{"compound": "trigonal Al4Se3S", "space_group": "P3m1", "system": "+3% (0001) biaxial strain", "method": "PBE+D3(BJ)", "lattice constant a [Å]": 3.794, "lattice constant c [Å]": 15.85, "density [g/cm³]": 3.168, "mean distance to the nearest neighbour [Å]": 2.449, "shortest distance from Al to its first shell of neighbours [Å]": 2.386, "longest distance from Al to its first shell of neighbours [Å]": 2.562}
{"compound": "tetragonal In2GaP3", "space_group": "I-4m2", "system": "-1% (001) biaxial strain", "method": "PBEsol", "lattice constant a [Å]": 4.005, "lattice constant c [Å]": 17.44, "density [g/cm³]": 4.658, "mean distance to the nearest neighbour [Å]": 2.451, "shortest distance from In to its first shell of neighbours [Å]": 2.517, "longest distance from In to its first shell of neighbours [Å]": 2.525}
{"compound": "RbBr", "space_group": "Pm-3m", "method": "LDA", "lattice constant a [Å]": 3.964, "density [g/cm³]": 4.407, "mean distance to the nearest neighbour [Å]": 3.433, "shortest distance from Br to its first shell of neighbours [Å]": 3.433, "longest distance from Br to its first shell of neighbours [Å]": 3.433, "experiment": "RbBr (NaCl type, Fm-3m): density = 3.357 g/cm³ (powder, 300 K, X-ray diffraction)"}
{"compound": "cubic Ag6SbAsO8", "space_group": "P23", "method": "r²SCAN", "lattice constant a [Å]": 6.212, "density [g/cm³]": 6.731, "mean distance to the nearest neighbour [Å]": 2.009}
{"compound": "monoclinic CoGe", "space_group": "C2/m", "system": "+4.5% biaxial strain in the (001) plane", "method": "PBE", "lattice constant a [Å]": 12.26, "lattice constant b [Å]": 3.931, "lattice constant c [Å]": 4.820, "density [g/cm³]": 7.649, "mean distance to the nearest neighbour [Å]": 2.412, "shortest distance from Ge to its first shell of neighbours [Å]": 2.396, "experiment": "CoGe (C2/m): a = 11.65, b = 3.807, c = 4.945 Å (on the paper's own axes); unstrained CoGe (Ni3Sn4 type, C2/m): density = 8.24 g/cm³ (pycnometric)"}
{"compound": "orthorhombic GeSc2SeTe3", "space_group": "Imm2", "system": "uniaxial strain ∥ [010]: -1.5%", "method": "LDA", "lattice constant a [Å]": 5.651, "lattice constant b [Å]": 5.649, "lattice constant c [Å]": 11.13, "density [g/cm³]": 5.832, "mean distance to the nearest neighbour [Å]": 2.719, "shortest distance from Ge to its first shell of neighbours [Å]": 2.553}
{"compound": "orthorhombic SrHfO3", "space_group": "Cmcm", "method": "PBEsol", "lattice constant a [Å]": 8.093, "lattice constant b [Å]": 8.194, "lattice constant c [Å]": 8.149, "density [g/cm³]": 7.721, "mean distance to the nearest neighbour [Å]": 2.174, "shortest distance from Hf to another atom [Å]": 2.071, "experiment": "SrHfO3 (orthorhombic perovskite, Pnma): density = 7.6 g/cm³"}
{"compound": "tetragonal PbF4", "space_group": "I4/mmm", "method": "PBE+D3(BJ)", "lattice constant a [Å]": 4.334, "density [g/cm³]": 6.101, "mean distance to the nearest neighbour [Å]": 2.056, "longest distance from F to its first shell of neighbours [Å]": 2.167, "experiment": "a = 4.247, c = 8.03 Å (diffraction), density = 6.7 g/cm³ (293 K)"}
{"compound": "hexagonal ReB2", "system": "6 GPa", "method": "r²SCAN", "lattice constant a [Å]": 2.889, "lattice constant c [Å]": 7.442, "density [g/cm³]": 12.83, "mean distance to the nearest neighbour [Å]": 1.948, "shortest distance from B to its first shell of neighbours [Å]": 1.814, "longest distance from B to its first shell of neighbours [Å]": 1.814, "experiment": "ReB2 (hexagonal, P63/mmc) at ambient pressure: a = 2.9, c = 7.478 Å (powder), density = 12.68 g/cm³ (theoretical density)"}
{"compound": "WMo2ReS8", "space_group": "P3m1", "system": "+2.4% biaxial strain in the (0001) plane", "method": "PBE+D3(BJ)", "lattice constant a [Å]": 3.224, "lattice constant c [Å]": 23.78, "density [g/cm³]": 6.349, "mean distance to the nearest neighbour [Å]": 2.411, "shortest distance from Mo to its first shell of neighbours [Å]": 2.416, "longest distance from Mo to its first shell of neighbours [Å]": 2.416}
{"compound": "orthorhombic TiPtSi2", "space_group": "Pmma", "method": "LDA", "lattice constant a [Å]": 6.940, "lattice constant b [Å]": 3.756, "lattice constant c [Å]": 4.228, "density [g/cm³]": 9.014, "mean distance to the nearest neighbour [Å]": 2.557}
{"compound": "orthorhombic HfZr3O8", "space_group": "Pmm2", "system": "+1% (010) biaxial strain", "method": "PBE", "lattice constant a [Å]": 3.653, "lattice constant b [Å]": 7.176, "lattice constant c [Å]": 5.331, "density [g/cm³]": 6.893, "mean distance to the nearest neighbour [Å]": 2.070, "shortest distance from Hf to its first shell of neighbours [Å]": 2.062}
{"compound": "VNbO4", "space_group": "Pc", "method": "PBEsol", "lattice constant a [Å]": 5.535, "lattice constant b [Å]": 4.699, "lattice constant c [Å]": 5.542, "density [g/cm³]": 5.314, "mean distance to the nearest neighbour [Å]": 1.933, "β of the conventional cell [°]": 115.7}
{"compound": "orthorhombic V3RuCo2Si3", "space_group": "Imm2", "system": "-2.4% (001) biaxial strain", "method": "PBEsol", "lattice constant a [Å]": 3.772, "lattice constant b [Å]": 11.63, "lattice constant c [Å]": 5.558, "density [g/cm³]": 6.211, "mean distance to the nearest neighbour [Å]": 2.316, "shortest distance from Ru to its first shell of neighbours [Å]": 2.311}
{"compound": "PdCr2C2", "space_group": "Immm", "method": "PBE", "lattice constant a [Å]": 2.749, "lattice constant b [Å]": 7.543, "lattice constant c [Å]": 9.904}
{"compound": "monoclinic NbTi5C2N2", "space_group": "C2", "system": "-1% (001) biaxial strain", "method": "r²SCAN", "lattice constant a [Å]": 9.015, "lattice constant b [Å]": 5.238, "lattice constant c [Å]": 5.773, "density [g/cm³]": 5.499, "mean distance to the nearest neighbour [Å]": 2.090, "shortest distance from N to its first shell of neighbours [Å]": 2.080}